Computed values

When Co2GaGe2 (P-3m1) is calculated with PBEsol, the wavenumber of the lowest-lying optical phonon at the Brillouin zone centre (negative if imaginary) is 139.5 1/cm, the phonon-limited in-plane resistivity ρab at room temperature is 9.807 uOhm cm, the ρc (phonon-limited, 300 K) is 18.24 uOhm cm, the dimensionless electron–phonon coupling λel-ph is 0.162 and the electron mean free path (EMFP) at room temperature is 15.44 nm. We ran r²SCAN+rVV10 on Mo₃TaSe₆Te₂ (P2/m, monoclinic) (remark: without LO-TO splitting) and found that its highest phonon wavenumber at q = 0 (without LO–TO splitting) is 297 1/cm. When CaPdAu₄ (F4̄3m, cubic) is calculated with r2SCAN, the wavenumber of the lowest-lying optical phonon at the Brillouin zone centre (negative if imaginary) is 34.37 1/cm. We ran r2SCAN on Sc₆P₃TeSe₂ (C2/m, monoclinic) (remark: without LO-TO splitting) and found that its highest phonon wavenumber at q = 0 (without LO–TO splitting) is 366 1/cm. When Rh₂Cu₃ (R3̄m, rhombohedral) (+1.5% biaxial strain in the (0001) plane, other dimensions held) is calculated with PBEsol, the wavenumber of the lowest-lying optical phonon at the Brillouin zone centre (negative if imaginary) is 70.98 1/cm. We ran r2SCAN on MgAu₄Sn (F4̄3m, cubic) and found that its wavenumber of the lowest-lying optical phonon at the Brillouin zone centre (negative if imaginary) is -61.44 1/cm. When L21 TiCo₂Al (+1% uniaxial strain along [110]) is calculated with SevenNet-l3i5 (machine-learned potential), the wavenumber of the lowest-lying optical phonon at the Brillouin zone centre (negative if imaginary) is 148.0 1/cm. We ran PBEsol on LaGeN₂F (Cmcm, orthorhombic) and found that its volume is 15.3 A^3/atom. When SnHfSi₂O₈ (P2/m, monoclinic) is calculated with LDA, the volume is 9.8 A^3/atom. We ran r2SCAN on GdSnC (P4/nmm, tetragonal) (on the lattice of GdSnO) and found that its wavenumber of the lowest-lying optical phonon at the Brillouin zone centre (negative if imaginary) is 52.82 1/cm. Experiment gives unstrained CdSe (P63mc) a volume of 28.05 Å³/atom (diffraction). We ran HSE06 on CdSe (Fm-3m) (+1% biaxial strain in the (001) plane) and found that its volume is 23.3 A^3/atom. When L10 IrMn (+1.5% uniaxial strain along [001]) is calculated with HSE06, the magnetization M is 0.00 μB per atom. We ran CAM-B3LYP+SOC on Y₂Sc₂AlN₅ (R3m, rhombohedral) and found that its compression modulus is 205 GPa. We ran r²SCAN-L on Hf₂MoSiC₄ (P3m1, trigonal) and found that its volume is 13.7 A^3/atom. When TaCu₂ (I4/mmm, tetragonal) is calculated with BEEF-vdW, the wavenumber of the lowest-lying optical phonon at the Brillouin zone centre (negative if imaginary) is 132.2 1/cm. When MgS₂O₆ (R3, rhombohedral) is calculated with PBEsol+D3(BJ) (remark: doubtful), the hole effective mass mh* harmonically averaged over directions is 2.692 m_0. When KBaHgSb (F-43m) is calculated with LDA, the effective mass of electrons is 0.17 m_0. When SrPtAs (P6₃/mmc, hexagonal) is calculated with rSCAN, the density of states within about 0.2 eV of the Fermi energy is 0.607 states/eV per atom. When SiBr₂Cl (C2/m, monoclinic) (at 2 GPa) is calculated with BEEF-vdW, the volume is 30.5 A^3/atom. When Al4TiO8 (C2/m) is calculated with r2SCAN, the hole effective mass mh* harmonically averaged over directions is 3.886 m_0 and the Γ-point frequency of the computational cell's topmost phonon branch is 895.3 1/cm. We ran r2SCAN on TiVMoRu (F4̄3m, cubic) (on the lattice of TiVMoCo) and found that its ρ(300 K) is 12.4 uOhm cm. We ran PET-OMat-S (machine-learned potential) on Mg₃Sc₄Hf (P4/mmm, tetragonal) and found that its compression modulus is 52 GPa. We ran r2SCAN on Nb₈Ni₃Ru (C2/m, monoclinic) (-3% biaxial strain in the (001) plane, other dimensions held) and found that its density of states within about 0.4 eV of the Fermi energy is 0.892 states/eV per atom, its total energy per atom referenced to zero strain is 39.54 meV/atom and its mean in-plane stress σ∥ (positive = tensile) is -14.31 GPa. When Be2ZnCdTe4 (Pm) is calculated with sX-LDA, the computed minimum direct band gap is 2.198 eV. When InBPAs (P3m1, trigonal) is calculated with LDA, the volume is 18.6 A^3/atom. When HfZr₃V₄N₄ (I4mm, tetragonal) is calculated with MACE-MPA-0 (machine-learned potential), the C44 is 112.1 GPa, the νH is 0.273, the longitudinal sound velocity vl (polycrystalline) is 7.239 km s⁻¹, the shear sound speed (polycrystalline) is 4.044 km s⁻¹ and the θD^el is 573.2 K. When Y₂Pt₂Cd (C2/m, monoclinic) is calculated with PET-OMAD-S (machine-learned potential), the volume is 21.1 A^3/atom. When Ti2Ru2CN (Imm2) is calculated with LDA (remark: doubtful: it includes the strain energy of another functional's geometry), the formation energy is -0.60 eV atom⁻¹. We ran r2SCAN on ZrMn2Co2Cu (Imm2) (remark: not the ground state; doubtful: it relaxed to a cell whose proportions differ from the given one's by over 8%) and found that its density of states within about 0.4 eV of the Fermi energy is 0.675 states/eV per atom, its spin polarization around the Fermi energy is -44.76 %, its Γ-point frequency of the computational cell's topmost phonon branch is 368.1 1/cm, its maximum spin magnetic moment on a single atom is 3.288 Bohr magnetons and its mixing enthalpy with respect to F4̄3m ZrCo₄Cu and F4̄3m ZrMn₄Cu is -196.7 meV/atom. We ran PBEsol+DMFT on PrFeSi (P4/nmm, tetragonal) and found that its maximum PM-phase persistent d-shell moment is 0.295 Bohr magnetons, its largest instantaneous d-shell magnetic moment is 1.716 Bohr magnetons and its m*/m_band is 1.267. When ZnSnAs2 (I-42d) is measured, the volume is 25.04 Å³/atom (diffraction). When chalcopyrite zinc tin arsenide (I4̄2d, tetragonal) is calculated with PET-OMat-S+D3(BJ) (machine-learned potential), the volume is 25.3 A^3/atom. We ran DSH on RbNa2CuO2 (I4/mmm) and found that its computed VBM–CBM gap is 5.34 eV.